First-principles data

Within r2SCAN meta-GGA, tetragonal Ca11(CN2)2N6 (space group P4_2/mnm, #136) is found to have a volume per atom of 16 Å^3/atom.
Within r2SCAN meta-GGA, antiperovskite Ca3AuN is found to have a volume per atom of 22 Å^3/atom. In the lab, Ca3AuN (Pm-3m) shows a volume of 22.42 Å³/atom (diffraction).
Within HSE06 hybrid DFT, monoclinic Mg6Te5Se (space group C2/m, #12) is found to have a volume per atom of 25 Å^3/atom.
Within r2SCAN meta-GGA, tetragonal NaPt4Cd8 (space group I4/mmm, #139) is found to have a volume per atom of 20 Å^3/atom.
tetragonal BeAl2SiN4 (space group I-42m, #121) was studied in r2SCAN meta-GGA, where its volume per atom equals 9 Å^3/atom.
Within r2SCAN meta-GGA, rhombohedral ordered Cd0.8Zn0.2S (space group R3m, #160) is found to have a volume per atom of 24 Å^3/atom.
orthorhombic Sr3Ga8 (space group Immm, #71) was studied in r2SCAN meta-GGA, where its volume per atom equals 23 Å^3/atom.
Within r2SCAN meta-GGA, VTeI (space group I-4m2) is found to have a volume per atom of 30 Å^3/atom.
hexagonal ZrOsGe (space group P-62m, #189) was studied in r2SCAN meta-GGA, where its volume per atom equals 17 Å^3/atom.
monoclinic ordered SiSe0.5S0.5 (space group P2_1/m, #11) was studied in r2SCAN+rVV10, where its volume per atom equals 20 Å^3/atom.
Within r2SCAN meta-GGA, cubic ordered Ga0.875Al0.125P (space group F-43m, #216) is found to have a volume per atom of 20 Å^3/atom.
Ca14HgZnO16 (space group P4/mmm) was studied in HSE06 hybrid DFT, where its volume per atom equals 14 Å^3/atom.
cubic RaF2 (space group Fm-3m, #225) was studied in r2SCAN meta-GGA, where its volume per atom equals 22 Å^3/atom. When it is measured, the volume is 21.65 Å³/atom (diffraction).
Within r2SCAN+rVV10, monoclinic CsPdBi (space group P2_1/m, #11) is found to have a volume per atom of 35 Å^3/atom.
orthorhombic LaInO3 (space group Pnma, #62) was studied in r2SCAN meta-GGA, where its volume per atom equals 14 Å^3/atom. Experimentally, it has a volume of 13.97 Å³/atom (295 K, diffraction).
teepleite (Na2[B(OH)4]Cl) was studied in r2SCAN+rVV10, where its volume per atom equals 10 Å^3/atom. As measured, Na2[B(OH)4]Cl (P4/nmm) has a volume of 10.64 Å³/atom (diffraction).